1. thallium hexafluoroarsenate (space group R-3), -3% isotropic strain within the (11-20) plane: BEEF-vdW total energy per atom referenced to zero strain 4.509 meV/atom, ⟨σ∥⟩ (tension positive) -1.090 GPa
2. AlIrMo6 (space group P4/mmm): PBEsol single-crystal elastic constant C33 299.8 GPa, single-crystal elastic constant C44 149.8 GPa, VRH Poisson's ratio 0.354, longitudinal sound velocity vl (polycrystalline) 5.878 km s⁻¹, polycrystalline shear wave velocity 2.795 km s⁻¹, Debye temperature from elastic constants 379.7 K
3. MoGeC2 (space group P3m1), using the MoSiC2 cell parameters: r2SCAN+SOC electronic DOS in a window of about ±0.2 eV centered on the Fermi energy 0.385 states/eV per atom
4. TeBiI (space group P3m1): rVV10 softest optical mode frequency at q = 0 (negative if unstable) 58.71 cm⁻¹, average lattice thermal conductivity at 300 K 2.050 W/m·K, lattice thermal conductivity perpendicular to the c axis at 300 K 2.621 W/m·K, lattice thermal conductivity κL along c at 300 K 0.909 W/m·K, directionally averaged lattice thermal conductivity at 300 K without isotope scattering 2.063 W/m·K [observed: thermal conductivity 1 W/(m K) (polycrystal, 300 K, less the electrons' part, laser flash with Dulong-Petit heat capacity), thermal conductivity 0.86 W/(m K) (in the basal plane, 295 K, less the electrons' part)]
5. Ge3TiO8 (space group Pmmm), using the Ge3SiO8 cell parameters: DD-RSH-CAM computed E_gap 4.93 eV
6. CdRh (space group P213), using the RhSn cell parameters: HSE06 electronic DOS in a window of about ±0.2 eV centered on the Fermi energy 0.652 states/eV per atom
7. Zr3S4Te2 (space group P3m1): LAK electronic DOS in a window of about ±0.2 eV centered on the Fermi energy 0.191 states/eV per atom
8. PtSnHf2Se8 (space group P2/m): r²SCAN (remark: doubtful: it includes the strain energy of another functional's geometry) heat of formation -0.92 eV per atom